Computed values

At the DFT (PBEsol) level, ScInS3 [P2/m] shows a volume of 27 Å³ per atom.

In the lab, unstrained VPt3 (I4/mmm) shows a volume of 14.36 Å³/atom (diffraction). At the DFT (PBEsol) level, D022 VPt₃ ((100) biaxial strain, ε = -0.75%) shows a volume of 14 Å³ per atom.

At the HISS level, Sr2FeNbO6 [C2/m] (remark: not the ground state) shows a volume of 12 Å³ per atom.

As measured, Mg2V2O7 (P-1) has a volume of 12.13 Å³/atom (diffraction). At the hybrid DFT (HSE06) level, Mg₂V₂O₇ [C2/m, no. 12] shows a volume of 12 Å³ per atom.

Measurements on unstrained TiPt (Pm-3m) find a volume of 16.26 Å³/atom (diffraction). At the SG4 level, B19 TiPt [Pmma] (+1.5% uniaxial strain along [010]) shows a volume of 15 Å³ per atom.

At the hybrid DFT (HSE06) level, RaSiCl₆ [R3̄, no. 148] shows a volume of 26 Å³ per atom.

According to DFT (r2SCAN), Cu₂SiSe₃ [Cc, no. 9] has a volume of 21 Å³ per atom.

According to DFT (PBEsol), NiPtSi₂ [Pmn2₁, no. 31] has a volume of 13 Å³ per atom.

According to DFT (PBEsol), Mg2Pb2SSe3 [P3m1] has a volume of 31 Å³ per atom.

According to PET-MAD-S 1.6 (machine-learned potential), In3BP4 [Imm2] has a volume of 23 Å³ per atom.

According to BEEF-vdW, K₂PbI₄ [Imma, no. 74] has a volume of 47 Å³ per atom.

At the rev-vdW-DF2 level, InGa5Te3Se3 [Cm] shows a volume of 29 Å³ per atom.